1. HfMo$_{2}$N$_{2}$ (#71): PBEsol+DMFT largest lasting moment of a d shell in the paramagnet 0.096 μB, largest instantaneous moment of a d shell 1.724 μB, mass enhancement of the quasiparticles 1.157
2. LiAgIn2Sn2Se8 (Imm2): AM05 computed smallest direct gap 0.410 eV
3. Nb2MoCo6Al3 (P4/mmm): DFT (PBEsol) density 8.111 g/cm³, mean distance to the nearest neighbour 2.484 Å, lattice constant a 2.737 Å, lattice constant c 19.58 Å, mean distance from the Nb site to its 8 nearest neighbours 2.645 Å
4. Ni$_{2}$Fe$_{2}$Co$_{2}$Pd (#8), R3m chemical order, 25% hetero-pairs: HSE06 hybrid DFT (remark: doubtful: it includes the strain energy of another functional's geometry) energy relative to the Pm order with 46% unlike pairs 15.97 meV/atom
5. chalcopyrite-type zinc tin antimonide, +1.5% uniaxial deformation along [100]: HISS computed smallest direct gap 0.833 eV, energy relative to the unstrained cell 1.232 meV/atom, uniaxial stress, positive in tension 0.853 GPa [experiment: unstrained ZnSnSb2 (I-42d): band gap = 0.4 eV]
6. La$_{4}$FeCuCo$_{2}$Ge$_{8}$ (#8), P = 2.5 GPa: r2SCAN meta-GGA lattice constant a 8.580 Å, lattice constant b 8.419 Å, lattice constant c 8.690 Å, density 7.500 g/cm³, mean distance to the nearest neighbour 2.542 Å, shortest distance from Ge to its first shell of neighbours 2.274 Å
7. nitrogen (#2): HSE06+D3(BJ) computed band gap 8.90 eV [experiment: N2 (Pa-3): optical gap = 8.5 eV (film, 6 K, VUV absorption)]
8. VTiSi$_{4}$ (#22), biaxial ε$_{∥}$ = +3%, (001) plane: DFT (PBEsol) density of states within about 0.2 eV of the Fermi level 0.345 states/eV per atom, energy relative to the unstrained cell 24.82 meV/atom, mean in-plane stress, positive in tension 9.342 GPa
9. ordered Cd$_{0.4}$Hg$_{0.2}$Zn$_{0.4}$Te (#160), R3m chemical order, 30% hetero-pairs: SG4 (remark: doubtful: it includes the strain energy of another functional's geometry) formation energy -0.27 eV/atom
10. Cd$_{5}$Hg$_{2}$STe$_{6}$ (#8): PET-OMat-S+D3(BJ) (machine-learned potential) formation energy -0.30 eV/atom
11. AgSn$_{2}$Se$_{3}$ (#71), biaxial ε$_{∥}$ = +1%, (001) plane: DFT (PBEsol) density of states within about 0.2 eV of the Fermi level 0.351 states/eV per atom, energy relative to the unstrained cell 1.324 meV/atom, mean in-plane stress, positive in tension 0.964 GPa
12. Pb$_{4}$CdTe$_{5}$ (#12), P = 4.5 GPa: r2SCAN meta-GGA computed smallest direct gap 1.155 eV
13. Cd$_{3}$Zn$_{3}$S$_{2}$Se$_{4}$ (#156): M11 computed smallest direct gap 6.412 eV
14. Ta$_{3}$PdAu$_{2}$ (#123): PBEsol+DMFT largest lasting moment of a d shell in the paramagnet 0.026 μB, largest instantaneous moment of a d shell 0.842 μB, mass enhancement of the quasiparticles 1.005
15. ordered GaSe$_{0.625}$S$_{0.375}$ (#156), biaxial ε$_{∥}$ = +1%, (0001) plane: r²SCAN+D3(BJ) (remark: doubtful) mean in-plane stress, positive in tension 0.865 GPa
16. AuHg$_{4}$ (#87): SevenNet-l3i5 (machine-learned potential) formation energy 0.09 eV/atom